Calculated properties

Formula; Symmetry; measured; Functional; Remark; Result
iron nickel boride FeNi3B2; #42; -; PET-OMat-S (machine-learned potential); not the ground state; "shear modulus (Hill average) 97.19 GPa; Young's modulus (Hill average) 257.5 GPa; Poisson's ratio (Hill average) 0.325; longitudinal speed of sound in a polycrystal 6.858 km/s; transverse speed of sound in a polycrystal 3.493 km/s; elastic Debye temperature 564.3 K"
Al3GaC2O2; Fmm2; -; SevenNet-l3i5 (machine-learned potential); -; "shear modulus (Hill average) 72.39 GPa; Young's modulus (Hill average) 188.9 GPa; highest zone-centre vibration of the computed cell 785.2 cm⁻¹; energy of mixing from Al2CO and Ga2CO in the P-4m2 structure -20.36 meV/atom; Poisson's ratio (Hill average) 0.305; longitudinal speed of sound in a polycrystal 8.404 km/s"
titanium tin selenide TiSn2Se6; #162; -; HSE06+D3(BJ); -; "shear modulus (Hill average) 23.82 GPa; Young's modulus (Hill average) 59.77 GPa; elastic constant C11 114.7 GPa; elastic constant C12 36.49 GPa; elastic constant C13 17.95 GPa; elastic constant C33 42.10 GPa"
α-cristobalite SiO2; -; shear modulus = 39.1 GPa (low cristobalite), Young's modulus = 65.17 GPa (α-cristobalite, 298 K, isotropic aggregate average from single-crystal elastic constants), C11 = 59.4 GPa (Brillouin scattering), C12 = 3.8 GPa (Brillouin scattering), C13 = -4.4 GPa (single crystal, Brillouin scattering), C33 = 42.4 GPa (single crystal, Brillouin scattering); PET-OMAD-S (machine-learned potential); -; "shear modulus (Hill average) 37.49 GPa; Young's modulus (Hill average) 53.56 GPa; elastic constant C11 48.72 GPa; elastic constant C12 2.48 GPa; elastic constant C13 -9.20 GPa; elastic constant C33 39.30 GPa"